First-principles data

PBEsol with its own U and V predicts that orthorhombic LaFeO3 (Pnma) (using the r2SCAN+U-optimized structure) has a Fe spin magnetic moment m_s of 3.88 Bohr magnetons. In the lab, it shows an ordered moment of 4.4 μB (for Fe, at 110 K, by neutron diffraction, on a polycrystal).

hybrid DFT (HSE06) predicts that orthoferrite TmFeO3 (remark: 4f moments left out) has a Fe spin magnetic moment m_s of 3.97 Bohr magnetons.

revPBE predicts that pyrite FeS2 (Pa-3) has a Fe spin magnetic moment m_s of 0.00 Bohr magnetons.

RPBE predicts that mullite-type Bi2Fe4O9 has a Fe spin magnetic moment m_s of 3.63 Bohr magnetons and an O spin magnetic moment m_s of 0.17 Bohr magnetons. Experiment gives it an ordered moment of 3.73 μB (single crystal, for Fe, 15 K, single-crystal neutron diffraction).